Calculated properties

With r2SCAN meta-GGA, we obtain for GaHf<sub>2</sub>NbO<sub>8</sub> [I-4, No. 82] a volume of 10.7 Å³/atom. With r2SCAN+rVV10, from the optical spectrum, we obtain for LuCI [C2/m] a plasma energy of the free electrons of 3.18 eV. Calculations on CuZnGe [F-43m, No. 216] with r2SCAN meta-GGA yield a volume of 15.5 Å³/atom. Calculations on pyrochlore AgSbO<sub>3</sub> with r2SCAN meta-GGA yield a formation energy of -1.15 eV/atom. Calculations on BaPt<sub>2</sub>Sb<sub>2</sub> [P4/nmm, No. 129] with r2SCAN meta-GGA yield a volume of 24.3 Å³/atom. With DFT (PBEsol), we obtain for Li<sub>2</sub>CdGe [F-43m, No. 216] a formation energy of -0.32 eV/atom. Calculations on CaAg<sub>2</sub>Si<sub>2</sub> [I4/mmm, No. 139] with r2SCAN meta-GGA yield a lowest plasma frequency of any direction of 5.18 eV, a highest plasma frequency of any direction of 6.28 eV, a root-mean-square Fermi velocity of 9.36 10⁵ m/s, a resistivity times mean free path of 15.0 10⁻¹⁶ Ω m², a resistivity times mean free path, along the best axis of 11.8 10⁻¹⁶ Ω m² and a resistivity times mean free path, along the worst axis of 17.3 10⁻¹⁶ Ω m². Calculations on NaClO<sub>2</sub> [C2/c, No. 15] with r2SCAN, of the electrons alone, at long wavelengths yield a birefringence of 0.271 and a refractive index of 1.616. Calculations on Cu<sub>2</sub>CdGeS<sub>4</sub> [P-42c, No. 112] with r2SCAN meta-GGA yield a magnetic moment of 0.00 μB/atom. Calculations on Li<sub>2</sub>MgPt<sub>2</sub>Al<sub>3</sub> [P-4m2, No. 115] with r2SCAN meta-GGA yield a magnetic moment of 0.00 μB/atom. With r2SCAN meta-GGA, we obtain for pyrite-type RuO<sub>2</sub> a share of sunlight that a flat surface absorbs of 49 % and a transmittance of daylight through a film 200 nm thick of 0.0 %. Calculations on BaMg<sub>2</sub> [Fd-3m, No. 227] with DFT (PBEsol) yield a logarithmic mean energy of the phonons that couple of 9.1 meV, a London penetration depth without defects of 79 nm, a coherence length without defects of 46 nm, a spread of the superconducting gap over the Fermi surface of 23 % and a product of λ and the phonons' mean square energy of 132 meV². Calculations on BiCuOI2 [P4/nmm] with rev-vdW-DF2 yield a formation energy of -0.68 eV/atom. With DFT (PBEsol), we obtain for LiCdInS<sub>2</sub> [R3m, No. 160] an electronic permittivity of 7.26, a lowest optical vibration at Γ of 44 cm⁻¹, a highest vibration at Γ, with the longitudinal shift of 338 cm⁻¹ and a frequency of Li in step with its own copies of 235 cm⁻¹. With HSE06 hybrid DFT, we obtain for RbGeI3 [Cc] a computed least direct gap of 2.72 eV. Calculations on orthorhombic-II HfO<sub>2</sub> with DD-r2SCANH with spin-orbit coupling yield an excess of the least direct gap over the band gap by DD-r2SCANH of 0.00 eV. With r2SCAN, of the electrons alone, we obtain for NaRh<sub>2</sub>NbO<sub>6</sub> [C2/m, No. 12] a refractive index of 2.332 and a birefringence of 1.059. With r2SCAN meta-GGA, we obtain for Ti<sub>3</sub>O [R-3, No. 148] a volume of 13.6 Å³/atom. In experiments on Ti3O (P-31c), the volume is 13.72 Å³/atom (diffraction). Calculations on NeIn [P-3m1, No. 164] with r2SCAN+rVV10 yield a volume of 24.6 Å³/atom. Calculations on padmaite (BiPdSe) with r2SCAN+rVV10 yield a volume of 22.5 Å³/atom. With r2SCAN meta-GGA, we obtain for Ni<sub>3</sub>Be<sub>2</sub>Si<sub>4</sub> [I4/mmm, No. 139] a volume of 12.2 Å³/atom. With r2SCAN meta-GGA, we obtain for LiPt<sub>2</sub>Zn [Fm-3m, No. 225] a width of the hyperbolic range of photon energy of 0.00 eV, a chroma C* of 2, a lightness L* of 83, a redness a* of 1, a yellowness b* of 1 and a least plasma energy over polarisations of 6.94 eV. Calculations on NaRhS<sub>2</sub> [R-3m, No. 166] with r2SCAN meta-GGA yield a formation energy of -0.93 eV/atom. Calculations on CuWO<sub>2</sub>(AsO<sub>4</sub>) [Pnma, No. 62] with r2SCAN meta-GGA yield a computed Kane energy of the transition across the least direct gap of 0.01 eV. With r2SCAN+rVV10, we obtain for SbOBr [Pnma] a computed band gap of 2.87 eV. Calculations on LiFeSi [Pmmn, No. 59] (no spin) with r2SCAN meta-GGA yield a computed band gap of 0.00 eV. With phonons alone in r2SCAN, at 300 K, we obtain for NbS [P-6m2, No. 187] a mean free path of electrons at 300 K in r2SCAN of 4.6 nm. With HSE06 hybrid DFT, we obtain for KBaBi [Pnma, No. 62] a computed least direct gap of 0.83 eV, a density of 4.94 g/cm³ and an energy above competing phases of 36 meV/atom. Calculations on MgHf<sub>4</sub>Se<sub>8</sub> [R-3m, No. 166] with r2SCAN, from the Fermi surface yield a mean plasma frequency of 3.08 eV. With r2SCAN meta-GGA, we obtain for Ti<sub>2</sub>NbGa [Cmcm, No. 63] a magnetic moment of 0.00 μB/atom. Calculations on Cs<sub>3</sub>Sn<sub>2</sub>Cl<sub>7</sub> [I4/mmm, No. 139] with r2SCAN+rVV10 yield a density of 3.45 g/cm³, an energy above competing phases of 26 meV/atom and a cohesive energy of 3.34 eV/atom. With PBEsol, Reuss's bound at 300 K, we obtain for rock salt ScS a Reuss bulk modulus at 300 K by PBEsol of 104.4 GPa.